We ran DFT-PBE on PtMg2Li (Fm-3m, cubic) (+1% biaxial strain in the (001) plane) and found that its volume is 16.9 Å³/atom.

We ran WC on Bi2ZnCdK2 (P-6m2, hexagonal) and found that its volume is 34.2 Å³/atom.

When Mo2W2Nb3 (Fmm2, orthorhombic) (+1.5% biaxial strain in the (001) plane) is calculated with DFT-PBEsol, the volume is 16.5 Å³/atom.

Experiment gives CuAl (C2/m) a volume of 14.03 Å³/atom (diffraction). We ran DFT-PBEsol on η2-CuAl and found that its volume is 13.6 Å³/atom.

When Rb3Ge3Br2ClI6 (Cm) (+1.5% biaxial strain in the (001) plane) is calculated with MACE-MPA-0+D3(BJ) (machine-learned potential), the volume is 39.6 Å³/atom.

When ZnMgO2 (R-3m, rhombohedral) (+1.5% biaxial strain in the (0001) plane) is calculated with rigid-ion Morse (force field), the volume is 9.5 Å³/atom.

When GeO2 (P42/mnm) at ambient pressure is measured, the volume is 9.20 Å³/atom (diffraction). When rutile GeO2 (P42/mnm) (at 12 GPa) is calculated with PBEsol+D3(BJ), the volume is 9.0 Å³/atom.

As measured, TlAlF4 (P4/mmm) has a volume of 14.23 Å³/atom (diffraction). When TlAlF4 (P4/mmm) is calculated with DFT-PBEsol, the volume is 14.0 Å³/atom.